C5H9NO2 (P212121): theory against experiment

Volume
- calculated, r2SCAN+rVV10: 7.65 Å³/atom
- experiment: 7.97 Å³/atom (diffraction)
- experiment: 8.85 Å³/atom (293 K, diffraction)